DFT results

- AuMg₂Ni [Fm3̄m]: optPBE-vdW min. optical phonon freq. at Γ (imag. as negative) 92.32 cm^-1
- TiSiC2 [P3m1], at 12 GPa: r²SCAN min. optical phonon freq. at Γ (imag. as negative) 215.1 cm^-1, average lattice thermal conductivity at 300 K 103.2 W m⁻¹ K⁻¹, lattice contribution to the thermal conductivity normal to the c axis at 300 K 121.6 W m⁻¹ K⁻¹, lattice thermal conductivity parallel to c (300 K) 66.42 W m⁻¹ K⁻¹, average lattice thermal conductivity of the isotopically pure crystal at 300 K 110.7 W m⁻¹ K⁻¹
- MgO₂S₂Zn₃ [C2]: HISS computed bandgap 3.57 eV
- BCuS₂ [I4̄2d], (110) biaxial strain, ε = +3%: r²SCAN computed lowest direct bandgap 2.060 eV [measured: BCuS2 (I-42d): optical gap 3.61 eV (at an unstated temperature, by diffuse reflectance, on a powder)]
- BiInSb₂Se₆ [Cm]: r²SCAN+D3(BJ) volumetric mass density 6.319 g/cm3, average distance from each atom to its closest neighbor 2.753 Å, cell length a 19.50 Å, unit cell dimension b 4.029 Å, unit-cell edge length c 7.014 Å, lattice angle β of the conventional cell 96.92 degrees
- Ni₃Se₄V [P4̄3m]: mBEEF cell volume per atom 20.0 Å³/atom
- AgCsMgS₂ [Cmme], under biaxial strain of +3% in the (010) plane, other dimensions fixed: r²SCAN+D3(BJ)-ATM+SOC strain energy Es 8.879 meV atom⁻¹, average in-plane stress (tensile positive) 1.633 GPa
- Al₂As₂GaP [I4̄m2], (001) biaxial strain, ε = +1.2%: GFN1-xTB (tight binding) cell volume per atom 22.4 Å³/atom
- CGePb₂ [P4̄m2]: r²SCAN (remark: without LO-TO splitting) highest optical phonon frequency at Γ 438 cm^-1
- CuIr₂Zn₃ [Cmmm], using the Ir₂AuZn₃ cell parameters: PET-OMAD-S (machine-learned potential) (remark: without LO-TO splitting) highest optical phonon frequency at Γ 234 cm^-1
- HfZrTa2N4 [Pmm2]: MACE-MPA-0 (machine-learned potential) Voigt–Reuss–Hill shear modulus 155.8 GPa, polycrystalline Young's modulus (Hill) 400.3 GPa, Voigt-Reuss-Hill Poisson ratio ν_VRH 0.284, longitudinal sound speed in the polycrystalline material 6.373 km/s, polycrystalline shear wave velocity 3.498 km/s, Debye temperature ΘD from the average sound velocity 518.8 K
- Sc3GaN4 [Cmmm], -1.5% biaxial strain in the (010) plane: r²SCAN cell volume per atom 10.8 Å³/atom